{"formula": "Pt6MoNb", "sg": "#187", "xc": "PET-OMat-S (machine-learned potential)", "Voigt–Reuss–Hill shear modulus [GPa]": 91.23, "VRH Young's modulus [GPa]": 243.5, "ω_max(Γ) of the simulation cell [cm-1]": 184.7, "E_mix (ref. MoPt3 and NbPt3, both P63/mmc) [meV per atom]": 3.547, "Hill-averaged Poisson ratio": 0.334, "isotropic aggregate VP [km s⁻¹]": 4.523}
{"formula": "AgAlSe2 (silver aluminium diselenide)", "sg": "#115", "xc": "PBEsol+D3(BJ)", "mean atomic volume [Å^3/atom]": 23, "measured": "AgAlSe2 (I-42d): volume 23.83 Å³/atom (diffraction)"}
{"formula": "CdIr2Sn2", "sg": "P-3m1", "case": "+2% biaxial strain in the (0001) plane", "xc": "r²SCAN", "remark": "doubtful", "strain energy [meV per atom]": 9.580}
{"formula": "NbRh5", "sg": "Cmmm", "xc": "HSE", "minimum optical phonon frequency ω_min at the Γ point (imaginary modes negative) [cm-1]": 148.7}